DFT results

monoclinic K3 Nb2 O9 Ta1 in Cm, #8, -2% equibiaxial strain in (100) by MACE-MPA-0 (machine-learned potential) => volume 13.2 A^3/atom
WC-type molybdenum mononitride, uniaxial strain ∥ [1-100]: +2% by LDA => volume 9.9 A^3/atom [experimental value: unstrained MoN (P63mc): volume 10.01 Å³/atom (diffraction)]